Computed values

| Crystal | Space group | System | Functional | Remark | Result | observed |
|---|---|---|---|---|---|---|
| monoclinic SnPtS₄ | P2/m | at the lattice parameters of TiPtS₄ | r2SCAN+D3(BJ) | - | calculated smallest direct gap 1.725 eV | - |
| triclinic NaH₄N₃C₃O₄ | P1̄ | uniaxial strain ε = +1% along [001] | PBE+D3(BJ) | - | unit-cell parameter a 3.584 Å; lattice parameter b 9.079 Å; c-axis length 9.259 Å; D_calc 1.890 g/cc; average nearest-neighbor distance 1.225 Å; shortest center-to-vertex distance in the O coordination polyhedron 0.988 Å | NaH4N3C3O4 (P-1): a = 3.597, b = 9.126, c = 9.234 Å (on the paper's own axes) |
| CuSe | - | sheet, on the lattice of FeSe | LDA | without LO-TO splitting | maximum zone-center phonon frequency (no LO-TO splitting) 235 1/cm | - |
| hexagonal AlBNAs | P6̄m2 | uniaxial strain ε = -2% along [112̄0] | PET-OMat-S+D3(BJ) (machine-learned potential) | - | strain energy per atom 6.351 meV/atom; σ_uniaxial (tensile > 0) -6.909 GPa | - |
| trigonal Hg₂ZnTe₃ | P3m1 | - | PBE+D3(BJ) | - | volume per atom 32.6 Å^3/atom | - |
| tetragonal NbCo₂Al | P4/mmm | - | PBE | - | E_form -0.35 eV/atom | - |
| trigonal ScGaAlN₃ | P3m1 | - | PBE | - | E_form -0.98 eV/atom | - |
| trigonal SnGe₂Te₃ | P3̄m1 | - | PBEsol | doubtful: the gap is so narrow that the bands may be crossed or inverted | calculated Eg 0.07 eV | - |
| triclinic GST | P1 | ordered, space group P1, 50% unlike pairs | PBEsol0 | - | calculated Eg 1.38 eV | Ge2Sb2Te5 (hexagonal): optical gap = 0.5 eV (indirect, r = 2, approximate, Tauc plot) |
| monoclinic CuSn₅O₆ | Cm | - | LAK | - | electronic DOS in a window of about ±0.4 eV centered on the Fermi energy 0.241 states/eV per atom | - |
| monoclinic Bi₃SbTe₆ | Pm | - | rev-vdW-DF2 | - | volume per atom 34.4 Å^3/atom | - |
| K2OsMoO6 | P4/mmm | - | PET-OMat-S (machine-learned potential) | without LO-TO splitting | maximum zone-center phonon frequency (no LO-TO splitting) 648 1/cm | - |
| berndtite (tin disulfide) | P3̄m1 | - | LDA | - | calculated Eg 1.03 eV | band gap = 2.22 eV (CdI2 type, single crystal, 300 K, indirect, allowed transitions, optical absorption) |
| hexagonal PdAgSn₂Al₂ | P6̄m2 | - | PET-OMat-S (machine-learned potential) | - | elastic tensor component C44 8.76 GPa; isotropic Poisson ratio (VRH) 0.421; speed of sound (longitudinal, polycrystalline) 3.448 km/s; transverse elastic wave velocity in the polycrystal 1.271 km/s; Debye temperature (elastic) 155.8 K | - |
| trigonal Pt₃S₄Se₂ | P3̄m1 | - | PBE | doubtful: it includes the strain energy of another functional's geometry | E_form -0.34 eV/atom | - |
| tetragonal Fe₂Pt₃Ni₃ | P4mm | uniaxial strain ε = +2% along [001] | PBEsol | doubtful | strain energy per atom 6.675 meV/atom; σ_uniaxial (tensile > 0) 1.308 GPa | - |
| orthorhombic Ca₂CrGaO₅ | Ima2 | - | r²SCAN | - | net spin moment 0.00 μ_B/atom | - |
| orthorhombic Fe₅Co₄Ni | Cmmm | - | PET-OMat-S (machine-learned potential) | without LO-TO splitting | maximum zone-center phonon frequency (no LO-TO splitting) 285 1/cm | - |
| cubic Ba₂BiTaS₆ | Fm3̄m | - | LDA | - | me* 0.58 mₑ | - |
| Ge₂P₂Te | - | sheet | MACE-MPA-0 (machine-learned potential) | - | E_form 0.08 eV/atom | - |
| nantokite (copper(I) chloride) | - | - | PBEsol | without LO-TO splitting | maximum zone-center phonon frequency (no LO-TO splitting) 167 1/cm | highest zone-centre phonon = 173 cm⁻¹ (single crystal, 80 K, Raman) |
| orthorhombic RuCoIrTiSi₈ | Pmm2 | - | r²SCAN | doubtful: it includes the strain energy of another functional's geometry | E_form -0.37 eV/atom | - |
| orthorhombic YAuTi₂O₆ | Pmn2₁ | - | HSE06 | - | calculated Eg 2.61 eV | - |
| magnesium aluminate spinel | Fd3̄m | under 10 GPa | HSE06@PBE | - | calculated smallest direct gap 7.575 eV | - |
| monoclinic ordered InAs₀.₆₂₅Sb₀.₃₇₅ | Pm | +1.5% (100) biaxial strain | PET-OMat-S (machine-learned potential) | - | volume per atom 32.9 Å^3/atom | - |
| delafossite copper indium oxide | - | - | WC | - | calculated smallest direct gap 0.712 eV | - |
| Ta3SnS6 | P63/mcm | - | LDA | - | unit-cell parameter a 5.684 Å; c-axis length 14.33 Å; D_calc 7.073 g/cc; average nearest-neighbor distance 2.477 Å | - |
| hexagonal magnesium chloride | P6₃/mmc | - | PBEsol+D3(BJ) | - | volume per atom 24.8 Å^3/atom | MgCl2 (P-3m1): volume = 22.68 Å³/atom (diffraction) |
| hexagonal YP₂ | P6/mmm | - | LAK | - | electronic DOS in a window of about ±0.2 eV centered on the Fermi energy 0.355 states/eV per atom; average Fermi velocity 9.768 10⁵ m/s | - |
| trigonal ordered Ge₀.₅Sn₀.₅TaC | P3m1 | - | PW91 | - | electronic DOS in a window of about ±0.2 eV centered on the Fermi energy 0.541 states/eV per atom | - |
| orthorhombic HfZr₂CN₂ | Imm2 | +1.8% [010]/[100] shear strain | PBEsol | - | calculated Eg 0.00 eV | - |
| tetragonal Zn₃Pb₅O₈ | P4mm | - | HSE06 | - | calculated smallest direct gap 1.749 eV | - |